According to PET-OMat-S (machine-learned potential), a neutral Mo interstitial in trigonal ordered MoSSe$_{0.5}$Te$_{0.5}$ in P3m1 (24-atom cell, chemical potentials of the pure elements) (remark: doubtful: it includes the strain energy of another functional's geometry) has a formation energy of 3.1 eV.
According to PBE, the (11-20) surface of hexagonal CoAg in P-6m2 (d$_{slab}$ = 9.3 Å) has a work function φ of 4.0 eV.
At the MACE-MPA-0 (machine-learned potential) level, Sn-site Pb in Ti$_{2}$CSn MAX phase in P6$_{3}$/mmc (1 in every 8 substituted) shows a substitutional energy of 0.6 eV.
According to optB88-vdW, an atomically thin sheet of rhombohedral BiSbBr$_{6}$ in R3 (1L nanosheet) has a heat of formation of -0.9 eV atom⁻¹.
At the HSE06 level, Zn3SSeTe in P3m1 shows a calculated minimum vertical band gap of 1.310 eV.
At the r2SCAN level, a neutral C vacancy (site 2 of 6) in SnSi5C6 in P3m1 (48-atom cell) shows a mean radial displacement of the defect's first coordination shell (positive outward) of 0.079 Å and a maximum host-atom displacement of 0.135 Å.
At the PET-OMat-S (machine-learned potential) level, the (0001) surface of corundum-type V$_{2}$O$_{3}$ (d$_{slab}$ = 4.8 Å) shows a surface energy per unit area of 1.3 J/m².
According to PBE+D3(BJ), the (100) surface of orthorhombic In$_{2}$AlP$_{3}$ in Imm2 (d$_{slab}$ = 8.1 Å) has a calculated minimum vertical band gap of 1.639 eV.
According to HSE06, a neutral N interstitial in InGa3N4 in P63mc (48-atom cell) (remark: doubtful) has a calculated largest E$_{g}$ near the Fermi energy of 1.421 eV. Experiment gives In0.25Ga0.75N (alloy, wurtzite, P63mc) a band gap of 2.71 eV (film, spectroscopic ellipsometry).
At the MACE-MPA-0 (machine-learned potential) level, the (11-20) surface of trigonal AlVC$_{2}$ in P3m1 (d$_{slab}$ = 8.5 Å) shows a surface energy per unit area of 2.0 J/m².
According to LDA, a neutral Sc vacancy (site 1 of 4) in Sc8InGaAl2N12 in P-1 (24-atom cell, from the pure elements) (remark: doubtful: it includes the strain energy of another functional's geometry) has a formation energy of 9.9 eV.
According to PBE, Nb-site Ti in D019 NbCo$_{3}$ (1 in every 6 substituted) (remark: doubtful) has a substitutional energy of 0.0 eV.
According to PBEsol, face-centered cubic Co has a net spin moment of 1.6 μB per atom. Measurements on it find a saturation moment per atom of 1.75 μB (fcc).
According to rev-vdW-DF2, Se-site As in 1T-TiSe$_{2}$ (1 in every 18 substituted) has a substitutional energy of 1.4 eV.
At the HSE06@PBE level, an atomically thin sheet of monoclinic ordered SnS$_{1.75}$Se$_{0.25}$ in Cm (number of layers: 2) (remark: doubtful) shows an electron affinity χ of 5.1 eV.
At the PBEsol level, tetragonal LiScO$_{2}$ in P4$_{1}$2$_{1}$2 shows a heat of formation of -2.9 eV atom⁻¹.
According to PBEsol, the (100) surface of tetragonal SnSi$_{2}$Ge$_{3}$ in I-4m2 (6.1 Å thick hydrogen-passivated film) has a calculated band gap of 1.0 eV.
At the PBEsol level, a neutral Sn-on-Ti antisite in tetragonal Pb$_{2}$SnTiO$_{6}$ in P4mm (40-atom cell, chemical potentials of the pure elements) shows a formation energy of 4.9 eV.
At the r2SCAN level, monoclinic ordered Ge$_{0.5}$Si$_{0.5}$O$_{2}$ in C2 shows a lattice parameter a of 8.893 Å, a lattice parameter b of 5.022 Å and a lattice constant c of 8.405 Å.
At the r2SCAN level, Zr-site W (site 1 of 2) in monoclinic ordered Hf$_{0.25}$Zr$_{0.5}$Ti$_{0.25}$Si in Pm (1 in every 8 substituted) shows a lattice parameter a of 5.195 Å, a lattice parameter b of 3.737 Å, a lattice constant c of 6.801 Å, an average distance from the dopant site to its 7 nearest neighbors of 2.652 Å and a lattice volume change on a per-atom basis of -1.766 %.
At the PBEsol level, the (100) surface of tetragonal ordered SrZr$_{0.5}$Ti$_{0.5}$O$_{3}$ in I4/m (d$_{slab}$ = 8.4 Å) shows a surface energy per unit area of 1.1 J/m².
According to PBE, tetragonal Cu$_{2}$As in P4/nmm has a lattice parameter a of 3.824 Å, a lattice constant c of 5.935 Å, a crystallographic density D$_{x}$ of 7.729 g/cc, a mean distance to the closest neighbouring atom of 2.486 Å and a separation of the closest pair of atoms of 2.445 Å. Measurements on it find a = 3.788, c = 5.942 Å.
At the PW91 level, N-site O (next to 6 Ti) in tetragonal ordered Hf$_{0.4}$Ti$_{0.6}$N in I4/mmm (doped with 20% oxygen) shows a near-Fermi-level density of states (DOS, window half-width ≈ 0.4 eV) of 0.418 states/eV per atom.
At the PBE level, a neutral Cd-on-Mg antisite in rhombohedral ordered Mg$_{0.5}$Cd$_{0.5}$Se in R3m (28-atom cell, chemical potentials of the pure elements) shows a formation energy of 1.2 eV.
According to r2SCAN+SOC, the (0001) surface of hexagonal Nb$_{3}$S$_{4}$ in P6$_{3}$/m (d$_{slab}$ = 6.7 Å) has a near-Fermi-level density of states (DOS, window half-width ≈ 0.2 eV) of 0.477 states/eV per atom.
According to PBE, C-site N in 211 MAX phase Nb$_{2}$AlC (1 in every 8 substituted) (remark: doubtful: it includes the strain energy of another functional's geometry) has a substitutional energy of -0.8 eV.
At the MACE-MPA-0 (machine-learned potential) level, MgZnO2 in Cm shows a volume of 12 Å^3/atom.
According to LDA, a film, in (101) orientation, of CaCo$_{2}$As$_{2}$ (thickness: approx. 7 Å, indexing: ordered cell, substitution: Sb for outermost As) has a work function φ of 4.6 eV.
At the HSE06 level, orthorhombic Na$_{3}$AlP$_{2}$ in Ibam shows a calculated largest E$_{g}$ near the Fermi energy of 2.214 eV and a calculated E$_{gap}$ (HOMO-LUMO) of 2.214 eV.
According to LDA, a neutral monovacancy (site 1 of 2) in R8 Ge (supercell of 32 atoms) has a near-Fermi-level density of states (DOS, window half-width ≈ 0.4 eV) of 0.257 states/eV per atom.
According to LDA, the (0001) surface of 4H-Ag (d$_{slab}$ = 7.0 Å) (remark: doubtful) has a work function φ of 4.9 eV. As measured, Ag (Fm-3m) has a work function of 4.7 eV (mean of literature values).
According to LDA, the (100) surface of orthorhombic HfZrC in Pmn2$_{1}$ (d$_{slab}$ = 8.3 Å) has a near-Fermi-level density of states (DOS, window half-width ≈ 0.2 eV) of 0.667 states/eV per atom.